First-principles data

monoclinic Sb4Te4I3Cl [Cm, #8]
functional: GW (G0W0 from r2SCAN)
theoretical smallest valence-to-conduction band gap at the same k-point: 1.177 eV

orthorhombic AlYO3 [Imma, #74]
functional: vdW-DF3-opt1
V/N: 10 Å³/atom
lab value: AlYO3 (P63/mmc): volume 12.34 Å³/atom (diffraction)

Y2AlInI8 [P-1]
functional: rVV10
V/N: 42 Å³/atom

Zr3B4 [Immm]
functional: r2SCAN-L
V/N: 12 Å³/atom

orthorhombic CuMo [Pmma, #51]
functional: r2SCAN meta-GGA
V/N: 14 Å³/atom

tetragonal Al4AuRh3 [P4/mmm, #123]
functional: HSE06 hybrid DFT
remark: doubtful: it includes the strain energy of another functional's geometry
formation energy from the elements: -1.1 eV/atom

Pd2CuSn [I4/mmm], -4.5% biaxial strain in the (010) plane, other dimensions held
functional: DFT-LDA
density of states within about 0.2 eV of the Fermi energy: 0.363 states/eV per atom
mean Fermi speed: 8.253 10⁵ m/s

orthorhombic NiHf3N [Cmcm, #63]
functional: HSE06 hybrid DFT
density of states within about 0.2 eV of the Fermi energy: 0.330 states/eV per atom

hexagonal CuLa [P6_3/mmc, #194]
functional: HSEsol
theoretical E_gap: 0.0 eV

Ta3Nb3Mo2WMn3 [Imm2]
functional: GGA-PBEsol
bulk modulus B: 242 GPa

cubic Ir4N [Pm-3m, #221]
functional: LAK
formation energy from the elements: 0.8 eV/atom

cubic Al2La6O [Fm-3m, #225]
functional: HISS
density of states within about 0.2 eV of the Fermi energy: 0.715 states/eV per atom

monoclinic Na2FrI2Br [Cm, #8]
functional: GGA-PBEsol
theoretical E_gap: 3.2 eV

rhombohedral TlRb2NaF6 [R-3, #148], -2.25% biaxial (0001) strain at constant perpendicular cell length
functional: TM
ΔE vs. the undeformed cell: 7.673 meV per atom
mean in-plane normal stress in the tension-positive convention: -2.636 GPa

tetragonal Ga2CuTi [P4/mmm, #123]
functional: BLYP
formation energy from the elements: -0.2 eV/atom

tetragonal ordered Sr0.8Ca0.2S [I4/mmm, #139]
functional: r2SCAN meta-GGA
unit cell dimension a: 4.233 Å
c-axis lattice parameter: 29.86 Å
density ρ: 3.420 g/cm^3
mean NN distance: 2.945 Å